Calculated properties

crystal	space group	case	method	remark	calculated band gap [eV]	observed
K2SnSeTe	P21/m	-	LDA (VWN)	-	0.82	-
MnFe8Ni3	Pmmm	at 10 GPa	HSE06 hybrid DFT	-	0.00	-
MgCd2HgTe4	P3m1	P3m1 order with 20% unlike pairs	HSE06 hybrid DFT	doubtful: two programs disagree under PBEsol	1.15	-
CH5NS2	Pc	at 4 GPa	HSE06+D3	-	2.22	-
URh2Si2	I4/mmm	+1.2% biaxial strain in the (110) plane	optB86b-vdW	-	0.00	-
Cs4IrS4	C2/m	+3% uniaxial strain along [100], other dimensions held	revPBE0	not the ground state	1.66	-
C2H4Sb4	Cc	at 3 GPa	revM06	-	1.65	-
Sc3Hf2N4	R-3m	+0.5% uniaxial strain along [0001]	GGA-PBEsol	-	0.00	-
In5AlN4P2	P3m1	-	GGA-PBEsol	-	0.00	-
Cd2Zn2SeTe3	P-4m2	-	TASK	-	2.01	-
MoW2S4Se2	P-3m1	-	GFN1-xTB (tight binding)	-	0.00	-
Tl3Na6SbAs2O12	I222	-	M05-2X	-	6.56	-
RbBaP	F-43m	on the lattice of KBaP	HSE06 hybrid DFT	-	1.73	-
CsK2MnSe4	I-42m	spins parallel	B1WC	-	1.83	-
Na5H4F	R-3m	+1% biaxial strain in the (0001) plane, other dimensions held	HSE06 hybrid DFT	-	4.73	-
Sc6Bi2SbTe3	C2/m	-4.5% biaxial strain in the (001) plane	r2SCAN meta-GGA	-	0.00	-
FeBr3	R-3	at 2 GPa	r2SCAN+rVV10+SOC	-	0.87	-
ordered Hf0.25Zr0.75O2	R-3m	-	HSE06 hybrid DFT	-	5.07	-
AgPtCuAl5	P4mm	-	HSE06 hybrid DFT	-	0.00	-
C3IN	P21/m	at 3 GPa	HLE16	-	3.24	-
MnCoPd2Ni2	P2/m	+1.5% uniaxial strain along [010], other dimensions held	HSE06 hybrid DFT	-	0.00	-
Sc2In2GaN5	R-3m	-	evGW0@r2SCAN	-	2.73	-
YAgO3	R-3c	-	HSE06 hybrid DFT	-	0.00	-
Ca4GeTe2S3	C2	-2.4% uniaxial strain along [100]	r2SCAN0	-	3.34	-
Pb2TeSe6	C2/m	-	HSE06 hybrid DFT	-	0.00	-
Ti3Co2Ni	C2/c	-1.5% uniaxial strain along [001]	vdW-DF	-	0.00	-
VRuPdSi3	Pmm2	-	r2SCAN+rVV10	-	0.00	-
chalcopyrite AgAlS2	-	at 3 GPa	DFT-LDA	-	1.92	AgAlS2 (chalcopyrite, I-42d) at ambient pressure: band gap 3.13 eV
C7H4BrNS	P21	at 1.5 GPa	evGW0@r2SCAN	-	4.53	-
Ag4Mg5Tl	P4/mmm	+4.5% biaxial strain in the (001) plane, other dimensions held	DFT-LDA	-	0.00	-
AgCNS	C2/c	-3% uniaxial strain along [100]	N12-SX	-	3.45	AgCNS (C2/c): band gap 3.4 eV (powder, nanostructure, diffuse reflectance)
NiSn4	P3121	-	PBEsol+DMFT	-	0.00	-